2H-WS2 (space group P63/mmc), sheet, 3 layers
functional: DFT-HSE06
electron affinity: 3.81 eV
expt.: WS2 (R3m): electron affinity 3.62 eV (film, 1 layer, inverse photoemission with UPS)

fluorite-type AuIn2, Ag on the Au site, 1/8 substitution
functional: DFT-r2SCAN
substitution energy: 0.79 eV

alpha-PbO (space group P4/nmm), nanosheet, 2-layer-thick film
functional: DFT (LDA)
theoretical band gap: 1.98 eV
expt.: bulk PbO (α, P4/nmm): band gap 1.96 eV (direct)

Y2ScAlO6 (space group R-3), neutral Y vacancy, 40-atom simulation cell
functional: DFT-PBEsol
net spin moment of the cell: 2.982 μB
largest spin moment on one atom: 0.331 μB

Mn2ZnTe3 (space group P-3m1), neutral Mn-on-Te antisite defect (next to 3 Mn and 3 Zn), 24-atom simulation cell
functional: DFT-PBEsol
mean outward shift of the defect site's first shell of neighbours: -0.874 Å
largest shift of a host atom: 1.074 Å

WMoSeTe3 (space group Pm)
functional: GLLB-SC
electron effective mass: 0.55 m_e

Hf2Zr2AuCu(100) surface (space group C2/m), film thickness 5.6 Å
functional: DFT-PBE
remark: doubtful: it includes the strain energy of another functional's geometry
surface energy: 2.31 J/m2

GeCr2SiSe6 (space group R3), nanosheet, 2-layer-thick film
functional: DFT-r2SCAN
remark: doubtful
electron affinity: 4.84 eV

rutile (TiO2), (100)-oriented surface, film thickness 9.3 Å
functional: DFT (LDA)
remark: doubtful: it includes the strain energy of another functional's geometry
surface energy: 1.03 J/m2
expt.: TiO2 (rutile, P42/mnm): mean surface energy 2.2 J/m² (calorimetry)

TiIrO4 (space group I-4m2), neutral Ir-on-Ti antisite defect, 30-atom simulation cell
functional: DFT-PBE
mean outward shift of the defect site's first shell of neighbours: 0.021 Å
largest shift of a host atom: 0.052 Å

GeSi4 (space group Cm)
functional: GFN1-xTB (tight binding)
volume: 22.4 Å³/atom

Zn2SeTe (space group P3m1), Cd on the Zn site (next to 3 Se and 1 Te), 1/18 substitution
functional: PET-OMAD-S (machine-learned potential)
substitution energy: 0.04 eV

Ni4Al2BiSb (space group Pm)
functional: optB88-vdW
density of states within about 0.4 eV of the Fermi level: 0.493 states/eV per atom
energy of mixing from Ni2AlBi and Ni2AlSb in the Pmn21 structure: 14.85 meV/atom

body-centered tetragonal In(001) surface, film thickness 13.6 Å
functional: WC
density of states within about 0.2 eV of the Fermi level: 0.444 states/eV per atom

rock-salt ZrN (space group Fm-3m), (110) surface, 4.9 Å film
functional: SevenNet-0 (machine-learned potential)
surface energy: 2.31 J/m2

InGa3Se3S (space group P3m1)
functional: PBE+D4
theoretical widest gap near the Fermi level: 0.686 eV
theoretical gap between filled and empty levels: 0.686 eV

Ge2Si(001) surface (space group C2/c), 9.7-Å-thick slab passivated with hydrogen
functional: DFT-PBEsol
ionization potential: 4.55 eV

rock-salt CsH (space group Fm-3m), Rb substituting for Cs, 1 in 27
functional: HSE06@PBE
theoretical widest gap near the Fermi level: 3.182 eV
theoretical gap between filled and empty levels: 3.182 eV
expt.: CsH (Fm-3m): band gap 4.4 eV (at zero pressure)

GaAlAs2 (space group P3m1), Ti on the Ga site (site 3 of 3), 1/9 substitution
functional: DFT-PBEsol
remark: doubtful
net spin moment of the cell: 1 μB

Ti4CN3 (space group P4/mmm)
functional: DFT-PBE
lattice constant a: 3.017 Å
lattice constant c: 8.539 Å

Au (space group Fm-3m), (111) surface, 14.5 Å film
functional: DFT-PBE
mean distance to the nearest neighbour: 2.950 Å
distance between the film's outermost nuclei: 12.11 Å
shortest distance between two atoms: 2.949 Å

Mo(110) surface (space group Im-3m), film thickness 6.6 Å
functional: DFT-PBEsol
density of states within about 0.2 eV of the Fermi level: 0.988 states/eV per atom

Sn2CSi5 (space group Cmm2), neutral Sn vacancy, 32-atom supercell, referenced to the pure elements
functional: DFT-r2SCAN
remark: doubtful: it includes the strain energy of another functional's geometry
formation energy: 1.37 eV

BaZn2 (space group Imma), La on the Ba site, 1/8 substitution
functional: DFT-PBE
lattice constant a: 5.017 Å
lattice constant b: 8.104 Å
mean distance from the doped site to its 18 nearest neighbours: 3.720 Å
change in volume per atom: -8.825 %